Simulation summary

At the HSE06 level, molybdenum trioxide in P212121 shows a computed E_g of 3.12 eV. When MoO3 (orthorhombic alpha-MoO3, Pnma) is measured, the band gap is 3.2 eV.
According to r²SCAN, In2Zr6As3S6 in P63/m has a mass density of 5.05 g cm⁻³, a formation energy with respect to competing phases of 88 meV per atom, a cohesive energy E_c of 5.20 eV/atom and a total DOS at the Fermi energy of 0.30 per eV per atom.
According to an optimally tuned hybrid (PBE-based, with a spin-orbit correction), Cu2MgSiSe3S in Cm has an offset of the lowest direct gap above the band gap, calculated with the optimally tuned hybrid of 0.00 eV.
According to HSE06, Ti2SnO6 in P-31m has a computed E_g^dir of 4.03 eV, a bandgap calculated with spin–orbit coupling (SOC) of 3.53 eV, a mass density of 5.37 g cm⁻³ and a formation energy with respect to competing phases of 61 meV per atom.
At the r²SCAN level, Ag5Al2O4 in P-3m1 shows a computed E_g of 0.00 eV.
At the r²SCAN level, Y3AlN(110) in Pm-3m shows a WF of 2.63 eV.
At the a hydrogen-like model (on r²SCAN+rVV10's band mass) level, Be on Al's site in Al2BiSb in I-42d (remark: a hydrogen-like estimate) shows a deepest defect level measured from the nearest band edge of 0.03 eV and a dopant acceptor ionisation energy from the valence-band edge of 0.03 eV.
At the r²SCAN level, the (01-12) surface of Ni4ZnGa6Ge2 in R-3m (no spin) shows a surface energy per unit area of 0.97 J/m².
According to r²SCAN, ZrNbGa4 in Pmmm has a volume per atom of 16.9 Å^3/atom.
At the r²SCAN level, MoAs2Se(001) in P-1 (slab: large) shows a hydrogen adsorption energy calculated with the r²SCAN functional of -0.60 eV, an energy of adsorption of OH (r²SCAN meta-GGA) of -0.39 eV and a ΔE(H*) − ΔE(OH*) computed with r2SCAN of -0.21 eV.
At the r²SCAN level, ordered Os2Ge0.5Si2.5 in P21212 shows a volume per atom of 14.2 Å^3/atom.
According to r²SCAN, a neutral missing N atom (v(N)) in MgZr2N in P63/mmc has a total magnetic moment difference (cell with one vacancy minus perfect cell) of 0.00 μ_B.
According to r²SCAN, Rb2Ta2WTeO12 in C2/m has a net magnetization of 0.00 μB/atom.
According to r²SCAN+rVV10, ordered Hf0.75Zr0.25O2 in P-1 has a ΔE_f of -3.85 eV/atom.
At the HSE06 level, magnesium germanium nitride in I-42d shows a hole Fermi surface complexity factor (HSE06) of 1.1, a minimum effective mass of holes over all directions at the HSE06 level of 0.68 mₑ, a HSE06 hole effective mass along the heaviest direction of 1.22 mₑ, a minimum same-k energy spacing between the topmost valence band and the next near the valence band maximum in HSE06 of 0.11 eV, an assured HSE06 complexity factor for holes of 1.1 and an assured valence-band density of states effective mass at the HSE06 level of 1.05 mₑ.
According to r²SCAN, the (0001) surface of Sc2HgB3 in P-3m1 has a surface energy per unit area of 0.74 J/m².